DFT results

PBEsol gives NaSnH (P21/m) an atomic volume of 21 Å³ per atom.
rVV10 gives In2Bi2Se5 (P-3m1) an atomic volume of 28 Å³ per atom.
HSE06 predicts that Sr2Cu3Al (Cm) has a theoretical bandgap of 0.0 eV.
PBEsol predicts that ordered LiSn0.5Ge0.5Se2 (No. 8) has an electron effective mass m* of 0.32 mₑ.
LDA predicts that BaSrB2Se5 (P1) (on the lattice of BaSrB2S5) has a theoretical bandgap of 1.6 eV.
r²SCAN predicts that AgBr6LiSn2 (No. 146) has a theoretical lowest direct band-gap energy E_dir of 3.224 eV.
r²SCAN gives cubic titanium disulphide (No. 227) (remark: without LO-TO splitting) a highest phonon wavenumber at q = 0 (without LO–TO splitting) of 386 cm⁻¹.
SevenNet-0 (machine-learned potential) gives PdPt7In4 (P-1) a polycrystalline transverse sound velocity of 1.416 km/s and a θD from the mean sound velocity of 185.1 K.
MACE-MPA-0 (machine-learned potential) gives Ag3Cl4Cu (No. 121) (+1.2% biaxial strain in the (100) plane) (remark: without LO-TO splitting) a highest phonon wavenumber at q = 0 (without LO–TO splitting) of 214 cm⁻¹.
r²SCAN predicts that Mg2BeS3 (Cc) (remark: without LO-TO splitting) has a highest phonon wavenumber at q = 0 (without LO–TO splitting) of 504 cm⁻¹.
r²SCAN gives AuGe3Sr (No. 107) (on the lattice of SrAuSn3) a D(E) averaged from about 0.2 eV below to about 0.2 eV above EF of 0.405 states/eV per atom, a direction-averaged Drude plasma frequency of 4.718 eV, an in-plane Drude plasma frequency of 5.620 eV, an orientation-averaged ρλ product of 18.52 10⁻¹⁶ Ω m², a basal-plane ρλ of 13.53 10⁻¹⁶ Ω m² and a c-axis resistivity scaling figure of merit (ρ0λ) of 70.69 10⁻¹⁶ Ω m².
PBEsol gives LiMg2Ni (No. 123) a formation enthalpy of 0.0 eV/atom.
r²SCAN gives PtPd2 (P-3m1) (+2% biaxial strain in the (0001) plane) a length of lattice vector a of 2.817 angstrom, a lattice parameter c of 6.677 angstrom, a mass density of 14.77 g/cm³, an average nearest-neighbor distance ⟨dNN⟩ of 2.748 angstrom, a minimum distance from Pd to its nearest neighbors of 2.739 angstrom and a longest Pd–neighbour distance in the first coordination sphere of 2.817 angstrom.
PBEsol predicts that AlCaCu (No. 139) has an orientation-averaged ρλ product of 18.00 10⁻¹⁶ Ω m², a basal-plane ρλ of 12.72 10⁻¹⁶ Ω m², a c-axis resistivity scaling figure of merit (ρ0λ) of 106.1 10⁻¹⁶ Ω m², a relative total energy (P-62m phase taken as zero) of 6.49 meV per atom, a Poisson's ratio (Voigt–Reuss–Hill average) of 0.234 and a longitudinal wave velocity of the polycrystalline aggregate of 5.333 km/s.
N12 gives Ge2MgRu2 (No. 139) an atomic volume of 17 Å³ per atom.
MEAM (force field) predicts that L10 PtV (+3% biaxial strain in the (100) plane) has an atomic volume of 15 Å³ per atom. When unstrained PtV (P4/mmm) is measured, the volume is 14.08 Å³/atom (diffraction).